DFT results

At the PET-OMat-S+D3(BJ) (machine-learned potential) level, BiSbS2Br2 (space group Pmn21) shows a formation enthalpy of -0.70 eV per atom.

At the r2SCAN+D3(BJ)-ATM level, MgCd2Zn3O6 (space group Cm) shows a formation enthalpy of -1.65 eV per atom.

According to PBE+D3(BJ), Zr2Sn2S5Se3 (space group Pm) has a formation enthalpy of -0.96 eV per atom.

At the PET-OMat-S (machine-learned potential) level, NbWS3Se (space group Pmm2) (remark: doubtful: it includes the strain energy of another functional's geometry) shows a formation enthalpy of -0.86 eV per atom.

At the LDA level, ZrTiSi4 (space group Amm2) (remark: doubtful: it includes the strain energy of another functional's geometry) shows a formation enthalpy of -0.69 eV per atom.

According to PBEsol, SrHfO3 (strontium hafnium oxide) (space group Pnma) has a formation enthalpy of -3.47 eV per atom. As measured, it has a formation enthalpy of -1784 kJ/mol (298 K, Kubaschewski's thermochemical tables).

According to PBE, MnSnSbAsO8 (space group Cm) has a formation enthalpy of -1.30 eV per atom.

At the PET-OMat-S (machine-learned potential) level, CaLa5 (space group C2/m) shows a formation enthalpy of 0.03 eV per atom.